MgPbS2 (magnesium lead sulfide) (P4/mmm) by DFT (PBEsol) => theoretical energy band gap 0.00 eV
hcp Cu (P63/mmc), +2% biaxial strain in the (0001) plane by GFN1-xTB (tight binding) (remark: without LO-TO splitting) => top zone-centre optical mode 153 cm⁻¹
Y6ScInN8 (yttrium scandium indium nitride) (C2/m) by DFT (PBE) (remark: doubtful: it includes the strain energy of another functional's geometry) => enthalpy of formation -1.68 eV atom⁻¹
LuScTa2Se8 (lutetium scandium tantalum selenide) (Cm), +1.5% isotropic strain within the (010) plane by DFT (PBE) => average volume per atom 28.2 Å^3/atom
Mn2CoPdGe2 (manganese cobalt palladium germanide) (P-6m2) by DFT (PBEsol) => average volume per atom 13.0 Å^3/atom
RhCo (P-6m2) by DFT (PBEsol) => a-axis length 2.619 Å, c-axis lattice parameter 4.141 Å, ρ_calc 10.92 g/cm³, average distance from each atom to its closest neighbor 2.564 Å, d_min(Co–first shell) 2.564 Å, d_max from Co to its first coordination shell 2.619 Å
Co3Cu3Sn2 (Amm2), -1.5% biaxial strain in the (001) plane by DFT (PBEsol) => average volume per atom 12.7 Å^3/atom
LaLuTa2O8 (lanthanum lutetium tantalum oxide) (C2), -1% isotropic strain within the (001) plane by DFT (PBE) => d_max from O to its first coordination shell 1.973 Å, lattice strain perpendicular to the (001) planes 0.933 %
MgGeN2 (R3m) by DFT (PBE) => average volume per atom 12.3 Å^3/atom
GeSi7Sn4 (Cm) by DFT (PBEsol) => average volume per atom 24.6 Å^3/atom
La-Au-Al compound LaAuAl3 (I4mm), at 6 gigapascals by PW91 => average DOS within approximately ±0.2 eV of the Fermi level 0.245 states/eV per atom
GeSi (P-3m1), +2.4% equibiaxial strain in (11-20), other strain components zero by Tersoff (force field) (remark: without LO-TO splitting) => top zone-centre optical mode 479 cm⁻¹; vs experiment: Si0.5Ge0.5 (diamond-type random alloy, Fd-3m): highest zone-centre phonon = 490 cm⁻¹ (film, 300 K, Raman scattering)
SnO2 (tin oxide) (P42/nmc) by PET-OMat-S+D3(BJ) (machine-learned potential) (remark: doubtful: the cell is unstable against strain in DFT) => elastic constant C11 247.2 GPa, elastic constant C12 238.0 GPa, elastic constant C13 71.31 GPa, elastic constant C33 182.7 GPa, elastic constant C44 -16.06 GPa
YCrO3 (yttrium chromium oxide) (R3c) by DFT (PBE) (remark: doubtful) => hole effective mass (harmonic mean over directions) 6.129 m_0
Zr-Ti-Co-Bi compound ZrTiCo2Bi2 (P-4m2) by DFT (PBEsol) => enthalpy of formation -0.42 eV atom⁻¹
Al4As3Sb (P-43m) by r²SCAN+D3(BJ) => hole effective mass (harmonic mean over directions) 0.241 m_0